Calculated properties

- Mg2AlBiO6 (R3): DFT (r2SCAN) a 5.160 Å, c-axis lattice parameter 13.78 Å, ρ 5.968 g/cc, average distance from each atom to its closest neighbor 1.969 Å
- K3RbSeTe (R3m): DFT (r2SCAN) ΔEf -1.25 eV/atom
- BaSrPt2Ge6 (Amm2), -1.5% [001] uniaxial strain, lateral dimensions fixed: PET-MAD-S 1.6 (machine-learned potential) lowest Γ-point phonon frequency excluding acoustic modes (imaginary reported as negative) 68.64 cm-1
- Cu3Au-type PdCu3, P = 3 GPa: SCAN volume per atom 12.1 Å3/atom; vs experimental value: PdCu3 (Pm-3m) at ambient pressure: volume 12.56 Å³/atom (diffraction)
- In2Ga3P2Bi3 (R3m): DFT-PBEsol volume per atom 29.0 Å3/atom
- YNiGe (P6_3/mmc): hybrid DFT (HSE06) (remark: without LO-TO splitting) highest-frequency Γ mode without LO–TO splitting 228 cm-1
- C15 NbCr2 (Fd-3m): DFT-PBEsol density of states within about 0.4 eV of the Fermi energy 1.132 states/eV per atom
- Al7As5Sb2 (R3m): PET-OMat-S (machine-learned potential) (remark: without LO-TO splitting) highest-frequency Γ mode without LO–TO splitting 367 cm-1
- YZrSb2 (R-3m): hybrid DFT (HSE06) density of states within about 0.2 eV of the Fermi energy 0.460 states/eV per atom, mean Fermi speed 5.692 10⁵ m/s
- Cs2ZrCl6 (P-3m1), under uniaxial strain of +0.5% in the [1-100] direction: hybrid DFT (HSE06) mean transverse normal strain -0.122 %
- Sc2CuAl3 (R-3m): rSCAN (remark: doubtful: it includes the strain energy of another functional's geometry) ΔEf -0.54 eV/atom
- Fr2CsRbPt2H4 (Amm2): HISS (remark: doubtful) directional harmonic mean hole mass ⟨1/mh*⟩⁻¹ 2.070 m_0